Experimentally, HgIn2Te4 (I-4) has a band gap of 0.86 eV (defect chalcopyrite, 298 K, structure assignment uncertain).
Q: What does PBE0 give for defect chalcopyrite HgIn₂Te₄?
A: The calculated smallest direct gap is 1.90 eV.

As measured, SrO (Fm-3m) has a smallest direct gap of 5.79 eV (NaCl structure, 2 K, at X).
Task: estimate the HSE06 with spin-orbit coupling result for B1 SrO (at the r2SCAN geometry).
Answer: calculated smallest direct gap 4.85 eV

Task: estimate the HSEsol result for Ba(IO₃)₂·H₂O [#15].
Answer: calculated smallest direct gap 5.26 eV

As measured, CuGaO2 (Pna21) has a band gap of 1.47 eV (powder, diffuse reflectance absorption edge).
Task: estimate the r2SCAN+D3 result for delafossite CuGaO₂ [#166].
Answer: calculated smallest direct gap 2.25 eV

Q: What does r2SCAN0 give for Cr7C3 [Pnma]?
A: The calculated smallest direct gap is 1.19 eV.

As measured, CsTmCdTe3 (Cmcm) has a band gap of 2.01 eV (orthorhombic).
Q: What does PBE0 give for CsTmCdTe₃ [#63] (r2SCAN+rVV10 optimized structure) (remark: 4f levels left out)?
A: The calculated smallest direct gap is 2.92 eV.

Q: What does B3LYP give for monazite SmPO₄ (remark: 4f levels left out)?
A: The calculated smallest direct gap is 7.79 eV.

Measurements on FeP4 (P21/c) find a band gap of 0.32 eV (monoclinic, 300 K, thermal gap, twice the resistivity activation energy, resistivity vs temperature).
Task: estimate the r2SCANh result for alpha-FeP₄ [#14].
Answer: calculated smallest direct gap 2.00 eV